ordered Al₀.₇₅Ga₀.₂₅As (space group No. 215), -2.25% (111) biaxial strain
functional: GW (G0W0 from PBEsol)
calculated bandgap: 1.62 eV
experimental value: unstrained Al0.75Ga0.25As (alloy, F-43m): band gap = 2.0 eV (300 K, indirect, Schottky barrier photoresponse)

ordered Ge₀.₃₇₅Si₀.₆₂₅ (space group No. 8), [100] axis strained by +3%, remaining dimensions unchanged
functional: DFT-PBE
calculated bandgap: 0.44 eV

ordered WSe₀.₅Te₁.₅ (space group No. 156)
functional: HSE06@PBE
calculated bandgap: 1.03 eV

ordered In₀.₅Ga₁.₅O₃ (space group No. 8), [100] axis strained by -3%, remaining dimensions unchanged
functional: HSE06@PBE
calculated bandgap: 3.47 eV
experimental value: In0.5Ga1.5O3 (alloy): band gap = 4.55 eV (PLD film)

ordered Hf₀.₅Zr₀.₅ (space group No. 221), at a pressure of 3 GPa
functional: TPSS
calculated bandgap: 0.00 eV

Ag₂LiScI₆ (space group No. 225), at a pressure of 6 GPa
functional: DFT-PBE
calculated bandgap: 0.00 eV

InGaPAs (space group P3m1)
functional: PBE0
calculated bandgap: 1.22 eV

BiGaS3 (space group P21/m)
functional: DFT-PBEsol
calculated bandgap: 1.19 eV

RbAgIn₂Br₈ (space group No. 2), at a pressure of 4 GPa
functional: DFT-r2SCAN
calculated bandgap: 1.42 eV

ScIn₂N₃ (space group No. 36), uniaxial strain ε = -0.5% along [001]
functional: DFT-HSE06
remark: doubtful: the step to a band edge, which was taken from another method's bands, may not hold here
calculated bandgap: 2.58 eV

ordered Hf₀.₅Zr₀.₅Se₂ (space group No. 164), +2.25% biaxial strain parallel to (0001), zero out-of-plane strain
functional: DFT (LDA)
calculated bandgap: 0.16 eV

Zn4SbB3O10 (space group Cm), +3% uniaxial strain along [100]
functional: DFT (LDA)
calculated bandgap: 2.22 eV

PbTaSbO₆ (space group No. 216)
functional: LDA+U
calculated bandgap: 3.03 eV

TaAg₃ (space group No. 221)
functional: AM05
calculated bandgap: 0.00 eV

YMn₂Ge₂C (space group No. 123), under +2.25% shear between [100] and [001]
functional: DFT-PBE
calculated bandgap: 0.00 eV

KLi4NbO5 (space group P-1), +3% biaxial strain in the (001) plane
functional: HSE06@PBE
calculated bandgap: 5.96 eV

ordered Mg₀.₅Zn₀.₅Al₂O₄ (space group No. 216)
functional: PBE0@PBE
calculated bandgap: 7.13 eV

WSSe (space group P-6m2)
functional: DFT (LDA)
calculated bandgap: 0.85 eV
experimental value: WSSe (P3m1): optical gap = 1.9 eV (film, 1 layer, 0 K, photoluminescence)

WRuO₄ (space group No. 65), +2.4% (001) biaxial strain
functional: PW91
calculated bandgap: 0.00 eV

BaPbZr₂O₆ (space group No. 25), -1.5% (100) biaxial strain
functional: DFT-HSE06
calculated bandgap: 4.88 eV

wurtzite BN, -3% biaxial strain parallel to (101̄0), zero out-of-plane strain
functional: HSE06@PBE
calculated bandgap: 6.41 eV
experimental value: unstrained BN (hexagonal, P63/mmc): band gap = 6.4 eV (approximate)

ZnSiO3 (space group R32), +2% biaxial strain in the (0001) plane
functional: GW (G0W0 from PBE)
calculated bandgap: 5.07 eV

β-SbO₂
functional: PBE+D3
calculated bandgap: 2.14 eV
experimental value: SbO2 (Pna21): band gap = 3.26 eV (powder, UV-vis absorption at room temperature)

Al2CS (space group R3m), -2% biaxial strain in the (0001) plane
functional: DFT-PBE
calculated bandgap: 0.78 eV

InGaS2 (space group P63mc), +3% biaxial strain in the (0001) plane
functional: r²SCAN+D3(BJ)
calculated bandgap: 0.90 eV

In₆WO₁₂ (space group No. 148), uniaxial strain ε = +0.5% along [11̄00]
functional: rev-vdW-DF2
calculated bandgap: 2.01 eV

MgZnO2 (space group P3m1), +0.5% biaxial strain in the (0001) plane
functional: HSE06@PBE
calculated bandgap: 3.58 eV
experimental value: MgZnO2 (alloy, P63mc): band gap = 4.5 eV (film)

GeC₃O₈ (space group No. 5), +4.5% biaxial strain parallel to (001), zero out-of-plane strain
functional: optB88-vdW
calculated bandgap: 4.28 eV

ordered Hf₀.₂₅Zr₀.₂₅Ti₀.₅O₂ (space group No. 8)
functional: DFT-HSE06
remark: doubtful: the cell may not be fully relaxed
calculated bandgap: 3.64 eV

Zn₄WO₇ (space group No. 216), -1% (111) biaxial strain
functional: HSE06@PBE
calculated bandgap: 4.70 eV

TaW₂MoSe₈ (space group No. 25), -1% (010) biaxial strain
functional: rev-vdW-DF2
calculated bandgap: 0.00 eV

Ti₃IrSi₄ (space group No. 6), uniaxial strain ε = -3% along [001]
functional: DFT (LDA)
calculated bandgap: 0.00 eV